First-principles data

PBE+U run on cubic lead titanate (space group Pm-3m, cubic) finished: shear modulus (Hill average) = 91.16 GPa, Young's modulus (Hill average) = 232.4 GPa, elastic constant C11 = 280.3 GPa, elastic constant C12 = 117.9 GPa, elastic constant C44 = 98.45 GPa; vs experiment: C11 = 234 GPa (cubic paraelectric, 783 K), C44 = 62 GPa (cubic paraelectric, 783 K); PbTiO3 (P4mm): Young's modulus = 81 GPa (298 K)
PET-OMat-S (machine-learned potential) run on chalcopyrite zinc germanium phosphide (space group I-42d, tetragonal), +1% axial strain in the [001] direction finished: volume = 20.6 Å³/atom; vs experiment: unstrained ZnGeP2 (I-42d): volume = 20.05 Å³/atom (diffraction)
GW (G0W0 from PBE) run on Al2AsSb (space group P-4m2, tetragonal) finished: theoretical smallest direct gap = 1.123 eV
DFT (r2SCAN) run on silver zinc tin sulfide (space group I-42m, tetragonal) finished: energy of formation = -0.48 eV/atom
DFT (r2SCAN) run on chalcopyrite beryllium silicon nitride (space group I-42d, tetragonal), +1.2% axial strain in the [001] direction finished: volume = 8.4 Å³/atom; vs experiment: unstrained BeSiN2 (Pna21): volume = 8.36 Å³/atom (diffraction)
DFT (PBEsol) run on In3BP4 (space group P-43m, cubic) finished: volume = 21.2 Å³/atom
DFT (PBE) run on SnSi2Ge3 (space group I-4m2, tetragonal) finished: bulk modulus = 62 GPa
DFT (PBE) run on Sc2PbHfO6 (space group R-3), at 3 GPa finished: theoretical smallest direct gap = 3.318 eV
DFT (PBE) run on SnHfSr2O6 (space group C2/m, monoclinic) finished: shortest distance from Sn to its first shell of neighbours = 2.085 Å, longest distance from Sn to its first shell of neighbours = 2.091 Å
DFT (PBEsol) run on c-hafnium oxide (remark: doubtful; without LO-TO splitting) finished: top optical phonon = 587 cm-1; vs experiment: HfO2 (monoclinic, P21/c): highest zone-centre phonon = 774 cm⁻¹ (highest Raman-active mode, Raman spectroscopy)
DFT (PBE) run on Si2N2O (space group Cmc21), +3% shear strain between [001] and [100] finished: theoretical smallest direct gap = 4.906 eV
DFT (r2SCAN) run on Ti3Ca2BaO9 (space group Cmmm, orthorhombic), at a pressure of 6 GPa finished: volume = 11.6 Å³/atom
rigid-ion Morse (force field) run on SnSiO4 (space group Cmmm, orthorhombic), (010) plane strained biaxially by +0.5% finished: volume = 10.2 Å³/atom
DFT (PBE) run on Pb2LaNbO6 (space group C2/m), +0.5% biaxial strain in the (010) plane finished: energy relative to the unstrained cell = 0.275 meV/atom, mean in-plane stress, positive in tension = 0.776 GPa
vdW-DF-cx run on ZnCl2 (space group Pna21), -2.4% uniaxial strain along [010], other dimensions held finished: theoretical band gap = 4.44 eV
DFT (PBEsol) run on L12 Zn3Nb finished: elastic constant C44 = 100.5 GPa, Poisson's ratio (Hill average) = 0.257, longitudinal speed of sound in a polycrystal = 5.485 km/s, transverse speed of sound in a polycrystal = 3.139 km/s, elastic Debye temperature = 424.6 K